With DFT-PBEsol, we obtain for Ba2HfBiO6 (R-3) a volume of 15.3 Å³ per atom.
With DFT (LDA), we obtain for MnRbSb (P4/nmm) (remark: not the ground state) a volume of 29.1 Å³ per atom. As measured, it has a volume of 31.60 Å³/atom (diffraction).